Computed values

Crystal  Space group  Case  Theory  Result  observed
tetragonal chrome carbide  #127  (110)-plane biaxial strain: +1%  r²SCAN  volume per atom 8.5 Å3/atom  unstrained Cr3C2 (Pnma): volume = 8.98 Å³/atom (diffraction)
CoAlCl6  C2/c  -  DSH  calculated energy band gap 5.10 eV  -
trigonal La6Co2Pd  #162  -  HSE06  formation energy from the elements -0.11 eV per atom  -
monoclinic BaSrZr3O8  #8  -  DD-r²SCANH  calculated energy band gap 6.81 eV  -
trigonal La2SbBr2  #164  -  HSE06+D3(BJ)  density of states N(E) averaged over approximately E_F ± 0.2 eV 0.299 states/eV per atom  -
tetragonal AsH4Br  #129  -  LDA  electron effective mass m* 0.56 mₑ  -
CrCu5  Cmmm  -  PBEsol  formation energy from the elements 0.18 eV per atom  -
rhombohedral NbS2H  #160  -  r²SCAN+D3(BJ)  calculated lowest direct band-gap energy E_dir 2.329 eV  -